DFT results

rev-vdW-DF2 predicts that CdN₆ (C2) (at 15 GPa) has a volume of 10.6 Å³ per atom.
TM gives TaCrSrBaO₆ (F4̄3m) (remark: not the ground state) a volume of 12.7 Å³ per atom.
HSE12s gives ordered Sr₀.₇₅Ca₀.₂₅Cl₂ (I4/mmm) a volume of 27.6 Å³ per atom.
HSE06+D3 gives Al₂Cd₂S₂Se₃ (P3̄m1) a volume of 23.3 Å³ per atom.
EAM (force field) gives Ag₅Ni (Cmmm) (-0.75% (001) biaxial strain) a volume of 16.2 Å³ per atom.
PET-MAD-S 1.6 (machine-learned potential) predicts that AlSr₂AsO₆ (Fm3̄m) has a volume of 10.7 Å³ per atom.
PBEsol gives ordered Cd₀.₇₅Zn₀.₂₅Se₀.₂₅Te₀.₇₅ (R3m) (-1.5% (101̄0) biaxial strain) a volume of 30.5 Å³ per atom.
MACE-MPA-0 (machine-learned potential) predicts that ordered Sn₀.₅Ge₀.₄Si₀.₁ (R3m) has a volume of 28.9 Å³ per atom.
r2SCAN gives ordered Cd₀.₅Hg₀.₅S (P4̄m2) a volume of 25.7 Å³ per atom.
PBEsol predicts that SnGa₂Sr₃Ge (Imm2) has a volume of 28.3 Å³ per atom.
PBEsol predicts that HfO2 (Pca21) (-1% biaxial strain in the (001) plane) has a volume of 10.9 Å³ per atom. As measured, unstrained HfO2 (P21/c) has a volume of 11.53 Å³/atom (diffraction).
PET-OMat-S (machine-learned potential) gives HgScCsBr₆ (P312) (at 1 GPa) a volume of 37.7 Å³ per atom.
MACE-MPA-0 (machine-learned potential) gives zinc tantalate (ZnTa₂O₆) (Imm2) a volume of 12.5 Å³ per atom. Experimentally, ZnTa2O6 (Pbcn) has a volume of 11.32 Å³/atom (diffraction).
PBEsol predicts that wolframite-type magnesium molybdate (at 4 GPa) has a volume of 10.6 Å³ per atom. Measurements on MgMoO4 (C2/m) at ambient pressure find a volume of 13.23 Å³/atom (293 K, diffraction).
rVV10 predicts that fluorine (F) (Fmmm) (remark: doubtful: two programs disagree under rVV10) has a volume of 14.4 Å³ per atom.
SCAN gives AlTa₂Zr₃C₂ (P3m1) a volume of 16.4 Å³ per atom.
PET-MAD-S 1.6 (machine-learned potential) gives CsY2TlSe4 (P-6m2) (-0.5% uniaxial strain along [0001]) a volume of 30.8 Å³ per atom.
PBEsol+D3(BJ) predicts that CuLa₂Si (Amm2) has a volume of 22.7 Å³ per atom.
revTPSS gives TaNbMo2 (Pm) a volume of 16.6 Å³ per atom.
PBEsol+D3(BJ) gives Ca3MgSe4 (P-43m) a volume of 31.5 Å³ per atom.
SevenNet-0 (machine-learned potential) predicts that BiAu₂In (Pmmn) (remark: doubtful: it relaxed to a cell whose proportions differ from the given one's by over 8%) has a volume of 25.0 Å³ per atom.
r2SCAN+SOC predicts that ordered In₀.₆Ga₀.₄P₀.₂As₀.₈ (Imm2) has a volume of 25.5 Å³ per atom.
optB88-vdW gives Cu₂NbTaLa (I4̄m2) a volume of 19.7 Å³ per atom.
PBEsol predicts that NaRbBi2Se4 (C2) has a volume of 31.1 Å³ per atom.